DFT (PBE) predicts that rhombohedral ScAgF4 (R-3m, rhombohedral) (remark: doubtful) has a hole eff. mass (directional harmonic avg.) of 5.136 mₑ. EAM (force field) gives Ag3Pt (Pm-3m) a cell volume per atom of 15.9 Å^3/atom. PBE+D4 predicts that trigonal In2Ga2Se3Te (P3m1, trigonal) has an electron band mass of 0.09 mₑ. r2SCAN meta-GGA predicts that orthorhombic KMnPtF5 (Imma, orthorhombic) has a net magnetization of 0.00 μB/atom. MACE-MPA-0+D3(BJ) (machine-learned potential) gives orthorhombic La3ReO8 (Cmcm, orthorhombic) a lowest zone-center optical phonon frequency (negative if imaginary) of -81.66 1/cm. DFT-LDA predicts that cubic SnMg (Fm-3m, cubic) has a density of states within about 0.2 eV of the Fermi energy of 0.594 states/eV per atom and an average Fermi velocity of 9.944 10⁵ m/s. DFT (PBE) gives monoclinic Hf2Ta5N7 (C2/m, monoclinic) an enthalpy of formation of -1.08 eV per atom. rev-vdW-DF2 gives Ge2Ga2O5 (P-3m1) (at 1.5 GPa) a lattice parameter a of 3.093 Å, a length of lattice vector c of 12.66 Å, a calculated density of 5.774 g/cm^3, a mean nearest-neighbour distance of 2.126 Å, a smallest first-neighbour distance of oxygen of 1.917 Å and a longest O bond length in the first coordination shell of 2.336 Å. DFT (PBE) gives tetragonal Sc2O2Se (I4/mmm, tetragonal) (remark: without LO-TO splitting) a maximum zone-center phonon frequency (no LO-TO splitting) of 583 1/cm. PBE0@PBE predicts that monoclinic zirconia (P21/c, monoclinic) has a calculated minimum direct band gap of 6.368 eV. In the lab, ZrO2 (P21/c) shows a smallest direct gap of 5.3 eV (monoclinic, electron energy loss spectroscopy). DFT (PBEsol) predicts that monoclinic PtCoNi2Si4 (Pm, monoclinic) has an enthalpy of formation of -0.65 eV per atom. r2SCAN meta-GGA gives monoclinic TaNb2N3 (Cm, monoclinic) an enthalpy of formation of -1.37 eV per atom. DFT (PBEsol) predicts that cubic BaSrMo2O6 (Fm-3m, cubic) has a density of states within about 0.2 eV of the Fermi energy of 0.348 states/eV per atom. DFT (PBEsol) gives fcc potassium a density of states within about 0.2 eV of the Fermi energy of 0.757 states/eV per atom, an average Fermi velocity of 8.118 10⁵ m/s, a GH of 1.32 GPa, a VRH Young's modulus of 3.55 GPa, a structural energy difference ΔE relative to the bcc phase of 1.99 meV per atom and a Poisson's ratio (Hill) of 0.340. Experiment gives K (bcc, Im-3m) a shear modulus of 1.3 GPa, a Young's modulus of 3.53 GPa and a Poisson's ratio of 0.35. Tersoff (force field) predicts that monoclinic ordered Si0.5Ge0.5 (P21/m, monoclinic) (-1.2% (001) biaxial strain) (remark: without LO-TO splitting) has a maximum zone-center phonon frequency (no LO-TO splitting) of 525 1/cm. As measured, Si0.5Ge0.5 (diamond-type random alloy, Fd-3m) has a highest zone-centre phonon of 490 cm⁻¹ (film, 300 K, Raman scattering). PBE0@PBE gives an atomically thin sheet of LiO4I a calculated minimum direct band gap of 5.901 eV. DFT (PBE) gives orthorhombic In3AlSb3As (Pmmm, orthorhombic) a density of states within about 0.2 eV of the Fermi energy of 0.513 states/eV per atom. PBE+U gives BaTbMn2O5 (P4/nmm) a lattice parameter a of 5.618 Å and a length of lattice vector c of 7.766 Å. DFT (PBEsol) gives orthorhombic Zr4O7Te (Pmm2, orthorhombic) (-2.4% [010] uniaxial strain) a lattice parameter a of 3.535 Å, a unit cell dimension b of 3.678 Å, a length of lattice vector c of 12.81 Å, a calculated density of 6.027 g/cm^3, a mean nearest-neighbour distance of 2.100 Å and a smallest first-neighbour distance of oxygen of 1.984 Å. MACE-MPA-0 (machine-learned potential) gives orthorhombic BaMgHfZrO6 (Pmmm, orthorhombic) a lowest zone-center optical phonon frequency (negative if imaginary) of -230.6 1/cm. MACE-MPA-0 (machine-learned potential) gives YPdBi (F-43m) (on the lattice of YNiBi) a GH of 46.31 GPa, a VRH Young's modulus of 125.5 GPa, an elastic stiffness coefficient c11 of 206.6 GPa, an elastic stiffness coefficient c12 of 113.1 GPa, an elastic stiffness coefficient c44 of 46.03 GPa and a Poisson's ratio (Hill) of 0.355. DFT (PBE) predicts that a sheet of PbSe has a calculated minimum direct band gap of 1.223 eV. DFT (PBE) gives trigonal InGaB2N4 (P3m1, trigonal) an enthalpy of formation of -0.05 eV per atom. HSEsol gives orthorhombic ZnSc2S2Se2 (Cmm2, orthorhombic) (fixed ZnAl2S2Se2 cell) a calculated E_gap of 2.21 eV. AM05 gives monoclinic MnFe3Ni4 (P2/m, monoclinic) (-0.75% (001) biaxial strain) a net magnetization of 1.41 μB/atom. HSE06 hybrid DFT gives an atomically thin sheet of TiSnS4 (both in-plane lattice constants changed by -2%) a calculated E_gap of 0.70 eV. DFT (PBEsol) predicts that rhombohedral TiMoCSi (R3m, rhombohedral) (applied [11-20]–[1-100] shear of +3.6%) has a density of states within about 0.2 eV of the Fermi energy of 0.773 states/eV per atom, an average Fermi velocity of 3.519 10⁵ m/s, a strain energy of 3.509 meV per atom and a τ of 2.522 GPa. DFT (PBE) predicts that tetragonal La2Cr7Ni (I41md, tetragonal) has a largest on-site spin moment of 0.010 μ_B. DFT (PBEsol) gives rhombohedral Mg3CdSnSiO8 (R3m, rhombohedral) an elastic stiffness coefficient c33 of 243.4 GPa, an elastic stiffness coefficient c44 of 60.70 GPa, a Poisson's ratio (Hill) of 0.320, a longitudinal sound velocity vl (polycrystalline) of 6.936 km s⁻¹, a S-wave velocity of the polycrystalline material of 3.569 km s⁻¹ and a θD from elastic constants of 533.8 K. DFT (PBE) predicts that tetragonal GeBi2Te4 (I-4m2, tetragonal) has a cell volume per atom of 34.4 Å^3/atom. Measurements on GeBi2Te4 (R-3m) find a volume of 29.61 Å³/atom (diffraction). DFT (PBEsol) gives monoclinic ScCu2InO4 (C2/m, monoclinic) (-1.5% (001) biaxial strain) a longest O bond length in the first coordination shell of 1.808 Å and a perpendicular strain ε⊥ along the (001) normal of 1.718 %. PET-OMat-S (machine-learned potential) predicts that orthorhombic Ag5NiSn2 (Pmm2, orthorhombic) has an enthalpy of formation of 0.02 eV per atom.